DFT results

CuPO4 (011) surface (space group No. 15) | r2SCAN+rVV10 | surface energy: 0.99 J/m²
silver niobium sulfide Ag3NbS4 (space group No. 121) | r²SCAN | formation energy: -0.55 eV per atom
L12 ScGa3 (space group Pm-3m) | r²SCAN | volume: 16.9 Å³ per atom [measured: volume = 17.17 Å³/atom (diffraction)]
thulium platinum phosphide TmPtP (space group No. 187) | r²SCAN | density: 11.92 g/cm³ | states at Fermi level: 0.33 per eV per atom
K2Te2S (space group No. 9) | r2SCAN+rVV10 | formation energy: -0.89 eV per atom
zinc-doped CuGaSe2 with a dopant concentration of 10^20.7 cm⁻³, annealed at 400 °C after growth at 950 °C, an anion share of 1, a copper share of 1 and a hydrogen partial pressure of 10^−2 bar | VASP (PBEsol) (remark: a lower limit) | log10 of the solubility per cm³: 21.50
Rh2Pt3Ga intermetallic (space group No. 12) | r²SCAN | net magnetic moment: 0.00 μB per atom
YSbS (101) surface (space group No. 139) | r2SCAN+rVV10 | work function: 4.76 eV
LaNBr (space group No. 12) | r2SCAN+D4 | density: 5.38 g/cm³ | energy above competing phases: 91 meV/atom
ordered Ba0.5Sr0.5PaIr2 (001) surface (space group No. 11) | r²SCAN | surface energy: 0.27 J/m²
500 °C-annealed ZnTe with a MgTe content of 20% and lithium doping of 10^18 cm⁻³ (growth conditions: 800 °C, anion share 1, 10^−1 bar hydrogen) | HSE (33% exact exchange) defect energies in mass action | log10 of the holes per cm³: 17.74
0.64 µm layer of doped (1 × 10¹⁵/cm³) Ga4As3P | VASP (mBJ) (remark: an upper limit) | log10 of the tunnelling current at breakdown: -20 A/cm²
SiO2: α-quartz with 1 O, 1 P and 3 H added, and 1 Si removed, in charge state +1, structure 7d62d8 | Our DFT code (PBEsol) | energy from the start: -1.25 eV
ZnTe, doped with 10^16.7 cm⁻³ As, grown at 700 °C with anion share 0.6 | VASP (PBEsol with hybrid band edges) | log10 of the holes per cm³: 16.72 | acceptor level: 0.0495 eV | supersaturation: -0.579 eV
cesium sodium yttrium chloride Cs2NaYCl6 (space group No. 225) | r2SCAN+rVV10 | density: 3.25 g/cm³ | energy above competing phases: -30 meV/atom | cohesive energy: 4.03 eV/atom
Y2Hf2HO (space group No. 115) | GGA-PBE | net magnetic moment: 0.00 μB per atom
Zn2NF (space group No. 33) | HSE | computed least direct gap: 2.54 eV
BaCu4Se3 (space group P4/mmm) | r²SCAN | density: 6.71 g/cm³ | energy above competing phases: 67 meV/atom | cohesive energy: 3.80 eV/atom
LaCoNi3Zn (space group P-6m2) | r²SCAN | formation energy: -0.20 eV per atom
CaAc3 intermetallic (space group No. 221), (110) surface | GGA-PBE | surface energy: 0.71 J/m²
Tl(AsF6)F2 (space group No. 1) | r2SCAN+rVV10 | net magnetic moment: 0.00 μB per atom
YGaBr (space group P-3m1) | r2SCAN+rVV10 | formation energy: -1.43 eV per atom
Sb-doped Si(001) with +0.5% applied strain in H ambient (Δμ_H = −0.28 eV) | VASP (PBE) | surface energy: 0.538 J/m² | clearing potential: -0.950 eV | mean surface stress: 0.537 N/m | distance to a phase boundary: 0.15 eV | segregation energy: -1.28 eV
CsSbO2 (space group No. 15) | r2SCAN+rVV10 | net magnetic moment: 0.00 μB per atom